Computed values

Within r2SCAN+U, orthorhombic UPO5H (space group Cmce) is found to have a volume per atom of 12.5 Å³ per atom. In the lab, UPO5H (Cmce) shows a volume of 12.10 Å³/atom (293 K, diffraction).
rhombohedral FeU3P6O24 (space group R3) was studied in r2SCAN+U, where its volume per atom equals 16.1 Å³ per atom.
Within DFT-r2SCAN, tetragonal Ga4Zn3PdLa2 (space group P-4m2) is found to have a volume per atom of 19.5 Å³ per atom.
hexagonal WTa4S8 (space group P63/mmc) was studied in DFT-r2SCAN, where its volume per atom equals 18.1 Å³ per atom.
orthorhombic Sr2BaF8 (space group Immm) was studied in DFT-r2SCAN, where its volume per atom equals 14.8 Å³ per atom.
cubic CrKCs2Br6 (space group Fm-3m) was studied in r2SCAN+U+rVV10, where its volume per atom equals 34.5 Å³ per atom.
monoclinic Ga2Pt8Nb (space group C2/m) was studied in DFT-r2SCAN, where its volume per atom equals 15.3 Å³ per atom.
monoclinic UCs2I4Cl2 (space group C2/m) was studied in r2SCAN+U, where its volume per atom equals 43.8 Å³ per atom.